DFT results

Within r²SCAN, monoclinic Sn₂AgCsO₃ in C2 is found to have a lowest optical phonon at the zone centre (negative if imaginary) of 36.51 cm⁻¹, a mean electronic relative permittivity of 4.963 and a long-wavelength refractive index (mean over directions) of 2.228. monoclinic Cd₂AuAgCs₂Se₄ in C2/m was studied in GGA-PBEsol, where its mean electronic relative permittivity equals 5.891 and its long-wavelength refractive index (mean over directions) equals 2.427. tetragonal Ga₃Ru₂ in I4/mmm (+1.5% uniaxial strain parallel to [100]) was studied in HSE, where its lowest optical phonon at the zone centre (negative if imaginary) equals 110.7 cm⁻¹. Within GGA-PBEsol, tetragonal FeLaGe₃ in I4mm (ε_biax = -1.5% in the (001) plane) is found to have a volume of 17.9 Å³/atom. When unstrained FeLaGe3 (I4mm) is measured, the volume is 19.01 Å³/atom (295 K, diffraction). CaBiS3 in C2/m was studied in HSE, where its volume equals 27.4 Å³/atom. Within HSE, cubic Cu₂Pd in Fd-3m is found to have a density of states within about 0.2 eV of the Fermi level of 0.241 states/eV per atom. ScBiO4 in C2/c was studied in HSE, where its theoretical smallest direct gap equals 2.597 eV. hexagonal scandium antimonide (ScSb) in P6₃/mmc (P = 2 GPa) was studied in GGA-PBEsol, where its resistivity at 300 K equals 16.5 μΩ cm. Within HSE, rhombohedral AuRb₂Br in R-3m (with the lattice vectors of Rb₂AuCl) is found to have a theoretical smallest direct gap of 3.556 eV. Within HSE, rhombohedral AgCs₂Cl in R3m is found to have a theoretical band gap of 1.72 eV. KLiPdCl6 in P312 (-1.6% biaxial strain in the (11-20) plane) was studied in DD-RSH-CAM, where its theoretical band gap equals 4.17 eV. Within EV93, rhombohedral SrBaNF in R3m is found to have a mean electronic relative permittivity of 4.729, a long-wavelength refractive index (mean over directions) of 2.175 and a birefringence (extraordinary less ordinary index) of -0.363.